First-principles data

Crystal  Space group  System  Method  Remark  Result  expt.
InBAsP  R3m  -  PET-MAD-S 1.6 (machine-learned potential)  -  volume per atom 19.2 Å³/atom  -
GaS  P63/mmc  started as NiAs type  PBEsol+D3  -  D(E) averaged from about 0.2 eV below to about 0.2 eV above EF 0.288 states/eV per atom; Fermi velocity averaged over the Fermi surface 7.720 10⁵ m/s; relative total energy (P63/mmc phase taken as zero) 190.9 meV per atom  -
BaAlSi  P-6m2  -  rSCAN  -  D(E) averaged from about 0.2 eV below to about 0.2 eV above EF 0.466 states/eV per atom; Fermi velocity averaged over the Fermi surface 4.951 10⁵ m/s  -
Fe2CoNiB2  Fmm2  +1.5% biaxial strain in the (001) plane  RPBE  -  net magnetic moment μ 0.75 μB per atom  -
ordered Ge0.5Si2.5N4  Pm  -1% biaxial strain in the (010) plane  r²SCAN  -  hole eff. mass (directional harmonic avg.) 1.033 m_e; E_strained − E_unstrained 4.021 meV per atom; mean in-plane normal stress in the tension-positive convention -5.744 GPa  -
W4Ti3  Fmmm  +0.8% uniaxial strain along [001]  PET-MAD-S 1.6 (machine-learned potential)  -  volume per atom 16.4 Å³/atom  -
MgNi3O4  Pm-3n  -  PET-OMat-S (machine-learned potential)  -  B0 158 GPa  -
cubic BaCl2  -  -0.75% uniaxial strain along [001]  PBE  doubtful  hole eff. mass (directional harmonic avg.) 1.237 m_e  -
Zn3S2Te  I-4m2  -3% biaxial strain in the (001) plane  SevenNet-0 (machine-learned potential)  -  min. optical phonon freq. at Γ (imag. as negative) 51.28 cm⁻¹  -
GaIn2P2As  Imm2  -  GW (G₀W₀@PBEsol)  -  computed direct gap Eg,dir 1.162 eV  -
Ga3In2Sc3  P-6m2  -  r²SCAN  doubtful: it includes the strain energy of another functional's geometry  formation energy per atom -0.33 eV atom⁻¹  -
SrTl  Pm-3m  -  r²SCAN  -  volume per atom 33.6 Å³/atom  volume 32.58 Å³/atom (diffraction)
cubic BaTiO3  Pm-3m  -1.2% biaxial strain in the (001) plane  PET-OMat-S (machine-learned potential)  -  E_strained − E_unstrained 3.712 meV per atom; mean in-plane normal stress in the tension-positive convention -3.869 GPa  -
GaInO3  R3c  +1.5% uniaxial strain along [0001]  r²SCAN  -  volume per atom 11.1 Å³/atom  unstrained GaInO3 (P63/mmc): volume 11.42 Å³/atom (diffraction)
Cd3Se2Te  P3m1  +2% biaxial strain in the (0001) plane  r²SCAN  without LO-TO splitting  top zone-centre optical mode 185 cm⁻¹  -
Zr4HfCN4  R-3m  +1.5% uniaxial strain along [0001]  PET-OMAD-S (machine-learned potential)  -  volume per atom 12.0 Å³/atom  -
fcc Ca  Fm-3m  -  r²SCAN  -  D(E) averaged from about 0.2 eV below to about 0.2 eV above EF 1.196 states/eV per atom  -
Co2NbTiSi2  P21/m  -  PBEsol  -  D(E) averaged from about 0.4 eV below to about 0.4 eV above EF 0.680 states/eV per atom  -
Al2GaP3  P3m1  -  revPBE+D3(BJ)  -  volume per atom 20.1 Å³/atom  -
GaKSiO4  P63  -  PBEsol  -  a 5.183 Å; length of lattice vector c 8.935 Å; density 3.210 g cm⁻³; average nearest-neighbor distance ⟨dNN⟩ 1.843 Å  -
ZrGe3Si2N8  C2  +3% biaxial strain in the (001) plane, other dimensions held  PBEsol  doubtful  hole eff. mass (directional harmonic avg.) 1.956 m_e; E_strained − E_unstrained 24.79 meV per atom  -
InS  -  2D sheet, -0.75% biaxial strain in its plane  PBEsol  -  min. optical phonon freq. at Γ (imag. as negative) 41.73 cm⁻¹  -
MoTe2  -  2D sheet, -0.5% biaxial strain in its plane  HSE06  -  computed direct gap Eg,dir 1.799 eV  -
rutile CrO2  -  -  LDA  -  D(E) averaged from about 0.2 eV below to about 0.2 eV above EF 0.257 states/eV per atom; spin polarisation in the vicinity of the Fermi level 99.12 %; maximum local spin moment 1.950 Bohr magnetons  -
CsCl-type LaAg  Pm-3m  -1% biaxial strain in the (001) plane  PBEsol  -  computed energy gap 0.00 eV  unstrained LaAg (Pm-3m): band gap 0 eV (a metal, no gap)
SnCs2BrI5  I4mm  -  vdW-DF  doubtful: the gap is so narrow that the bands may be inverted  hole eff. mass (directional harmonic avg.) 0.914 m_e  -
PdNiSn2  Pmc21  -  PBEsol  -  volume per atom 17.7 Å³/atom  -
zinc-blende GaP  F-43m  -  PBEsol  -  a 5.435 Å; density 4.165 g cm⁻³; average nearest-neighbor distance ⟨dNN⟩ 2.354 Å  a = 5.449 Å (zincblende, 298 K), density 4.13 g/cm³ (theoretical density)
InLi7O4  Pmmm  -  SevenNet-l3i5 (machine-learned potential)  -  volume per atom 11.5 Å³/atom  -
Si2CGe  R3m  -  PET-MAD-S 1.6 (machine-learned potential)  -  volume per atom 15.1 Å³/atom  -
TaAsCl  -  sheet, +3.2% uniaxial strain along a shortest lattice vector  AM05  doubtful: the cells may differ in a second way, such as a distortion that only some of them made, so their differences needn't come from the stated change  workfunction 5.06 eV  -
ordered Mg0.125Zn0.875S0.75Se0.25  P3m1  -1.5% biaxial strain in the (0001) plane  PET-OMat-S (machine-learned potential)  -  E_strained − E_unstrained 4.050 meV per atom; mean in-plane normal stress in the tension-positive convention -2.062 GPa  -